ZrVC2 [P4/mmm] by r2SCAN → stiffness matrix element C13 116.8 GPa, stiffness matrix element C33 543.6 GPa, stiffness matrix element C44 170.9 GPa, isotropically averaged Drude plasma energy 4.669 eV, bare in-plane plasma frequency ω_p,ab 4.105 eV, Drude plasma energy ħω_p along the c axis 5.631 eV
cubic BN, +2.4% [110] uniaxial strain, lateral dimensions fixed by non-SCC DFTB (tight binding) → theoretical direct band gap 8.322 eV [observed: BN (hexagonal (h-BN), P63/mmc): smallest direct gap 6.4 eV (film, 300 K, photocurrent spectroscopy)]
fcc Cu, under uniaxial strain of +2% in the [111] direction by PBEsol → ρλ perpendicular to the c-axis 6.554 10⁻¹⁶ Ω m², c-axis resistivity scaling figure of merit (ρ_0λ) 6.614 10⁻¹⁶ Ω m², strain energy E_s 2.793 meV per atom, uniaxial tensile stress (negative in compression) 4.194 GPa
L12 Pt3In [Pm-3m], -1% biaxial strain in the (001) plane by MACE-MPA-0 (machine-learned potential) → strain energy E_s 2.054 meV per atom, mean in-plane stress (negative in compression) -1.999 GPa